{"formula": "tetragonal KMgP", "sg": "P4/nmm, no. 129", "xc": "DFT-HSE06", "computed energy gap [eV]": 2.58}
{"formula": "tetragonal MgCd2ZnPo4", "sg": "I-42m, no. 121", "case": "start: HSE06", "xc": "GW (G₀W₀@HSE06)", "computed energy gap [eV]": 0.97}
{"formula": "rhombohedral Sb2TeSe2", "sg": "R3m, no. 160", "xc": "r2SCAN+D4", "computed energy gap [eV]": 0.59}
{"formula": "trigonal SrCu2ThTe4", "sg": "P-3m1, no. 164", "xc": "HSEsol", "computed energy gap [eV]": 0.08}
{"formula": "tetragonal K2PdH4", "sg": "I4/mmm, no. 139", "xc": "DFT-HSE06", "computed energy gap [eV]": 3.91}
{"formula": "Cs3V2O5F4", "sg": "P1", "xc": "DFT-HSE06", "computed energy gap [eV]": 3.94}
{"formula": "UIrGe", "sg": "Pnma", "xc": "DFT-PBE", "computed energy gap [eV]": 0.00, "experiment": "band gap = 0 eV (a metal, no gap)"}
{"formula": "orthorhombic KAuO2", "sg": "Pmmm, no. 47", "xc": "DFT-HSE06", "computed energy gap [eV]": 2.88}
{"formula": "tetragonal Dy5Pd2Bi", "sg": "I4/mcm, no. 140", "xc": "DFT-PBE", "remark": "4f levels left out", "computed energy gap [eV]": 0.00}
{"formula": "orthorhombic Ag2ZnGeS4", "sg": "Pmn21, no. 31", "xc": "DFT-HSE06", "computed energy gap [eV]": 1.90, "experiment": "Ag2ZnGeS4 (tetragonal, I-42m): band gap = 2.5 eV"}
{"formula": "orthorhombic K3InP2", "sg": "Ibam, no. 72", "xc": "DFT-HSE06", "computed energy gap [eV]": 1.50}
{"formula": "cubic ordered In0.75Ga0.25P", "sg": "P-43m, no. 215", "xc": "DFT-r2SCAN", "computed energy gap [eV]": 1.22, "experiment": "In0.75Ga0.25P (P63mc): band gap = 1.6 eV (nanostructure, 10 K, photoluminescence assigned to band-to-band emission)"}
{"formula": "triclinic Rb13Fe4O17", "sg": "P1, no. 1", "xc": "r2SCAN+U", "computed energy gap [eV]": 0.48}
{"formula": "trigonal Ag2PdBr6", "sg": "P-31c, no. 163", "xc": "DFT-HSE06", "computed energy gap [eV]": 0.78}
{"formula": "cubic Ba2ZnPb", "sg": "Fm-3m, no. 225", "xc": "r2SCAN+rVV10", "computed energy gap [eV]": 0.00}
{"formula": "rhombohedral CaBr4", "sg": "R-3m, no. 166", "xc": "r2SCAN+rVV10", "computed energy gap [eV]": 1.84}